DFT results

GaF3 (P6_322)
functional: r²SCAN+rVV10
net magnetization: 0.00 μ_B/atom

AlMoB2O6 (Pnn2)
functional: r²SCAN+U
max. atomic moment: 1.78 μ_B
spontaneous magnetization: 0.00 T
ferromagnetic stabilization energy relative to the lowest competing magnetic order: -4 meV per magnetic atom

LaIr2O6 (P-31m)
functional: DFT-HSE06
theoretical Eg: 0.74 eV

CuGdO3 (R-3c)
functional: DFT-HSE06
HSE06-calculated average altermagnetic (AM) splitting of opposite-spin bands: 0.028 eV

GaTh2P (Cmcm)
functional: DFT-r2SCAN
B0: 96 GPa

MnTiN2 (P2/c), (20-1) surface
functional: DFT-r2SCAN
surface formation energy: 1.68 J/m2

spinel V2FeO4
functional: HSE06+D3
V/N: 10.5 Å³ per atom
expt.: volume 10.79 Å³/atom (diffraction)

NiLaO2 (C2/m)
functional: r²SCANh
theoretical Eg: 2.60 eV

GaBiO3 (P4mm)
functional: DFT-r2SCAN
electronic part of the relative permittivity at the r²SCAN level: 5.33

wurtzite MgO (P63mc)
functional: DFT-r2SCAN
V/N: 11.8 Å³ per atom
expt.: MgO (Fm-3m): volume 9.28 Å³/atom (77 K, diffraction)

rocksalt CoO (Fm-3m)
functional: DFT-HSE06
formation enthalpy: -1.46 eV/atom
expt.: formation enthalpy -237.9 kJ/mol, or -1.233 eV/atom

Co6LaCa5N6 (P2_1/m)
functional: DFT-r2SCAN
net magnetization: 0.00 μ_B/atom